AlInMg₆ (#38) by r2SCAN -> formation energy per atom -0.01 eV atom⁻¹
CNAS (Ca₃Al₃Si₂NbO₁₄) by r2SCAN -> formation energy per atom -3.27 eV atom⁻¹
L12 PtCu₃ by r2SCAN -> formation energy per atom -0.16 eV atom⁻¹ [expt.: formation enthalpy -43.19 kJ/mol (powder, direct synthesis calorimetry)]
In₂RhPd (#225) by PET-OMat-S (machine-learned potential) -> formation energy per atom -0.42 eV atom⁻¹
BaAuSn (Imm2) by rev-vdW-DF2 (remark: doubtful: it includes the strain energy of another functional's geometry) -> formation energy per atom -0.78 eV atom⁻¹
Al₃NiTa₂ (#166) by mBEEF -> formation energy per atom -0.49 eV atom⁻¹
Ga₂Al₂N₃As (#156) by SCAN+rVV10 (remark: doubtful: the cell isn't fully relaxed) -> formation energy per atom -0.62 eV atom⁻¹
ZnAgCaSi₂ (#119) by PET-OMat-S (machine-learned potential) -> formation energy per atom -0.31 eV atom⁻¹
ZnHgCd₂S₄ (#25) by r2SCAN -> formation energy per atom -0.71 eV atom⁻¹
NaZnAs (P-6m2) by HSE06 (remark: doubtful: it includes the strain energy of another functional's geometry) -> formation energy per atom -0.46 eV atom⁻¹
AuLa₃N₃ (#123) by PET-OMat-S (machine-learned potential) -> formation energy per atom -1.21 eV atom⁻¹
ScInTe2 (R-3m) by r2SCAN -> formation energy per atom -1.00 eV atom⁻¹
Ca4PdZn (P4/mmm) by HSE06 (remark: doubtful: it includes the strain energy of another functional's geometry) -> formation energy per atom -0.32 eV atom⁻¹
CsPbTlCl6 (P312) by MACE-MPA-0 (machine-learned potential) -> formation energy per atom -1.31 eV atom⁻¹
tetragonal zircon bismuth vanadate (#141) by HSE06 (remark: doubtful: it includes the strain energy of another functional's geometry) -> formation energy per atom -2.02 eV atom⁻¹
CdCuAgGeSeS₃ (#1) by PBEsol -> formation energy per atom -0.37 eV atom⁻¹
GaRh₂Zr (#139) by LAK -> formation energy per atom -0.93 eV atom⁻¹
Al₃ScB₈ (#191) by PBEsol -> formation energy per atom -0.27 eV atom⁻¹
MoPbSe₄ (#88) by r2SCAN -> formation energy per atom -0.35 eV atom⁻¹
In3GaP4 (P-4m2) by WC (remark: doubtful: it includes the strain energy of another functional's geometry) -> formation energy per atom -0.24 eV atom⁻¹
In₂ZnLaCd (#107) by AM05 -> formation energy per atom -0.38 eV atom⁻¹
TiIr (Pmma) by optB86b-vdW (remark: doubtful: it includes the strain energy of another functional's geometry) -> formation energy per atom -0.85 eV atom⁻¹
LaAuZnSb2 (P3m1) by AM05 -> formation energy per atom -0.45 eV atom⁻¹
MoWTaTi (#35) by PET-OMat-S (machine-learned potential) -> formation energy per atom -0.05 eV atom⁻¹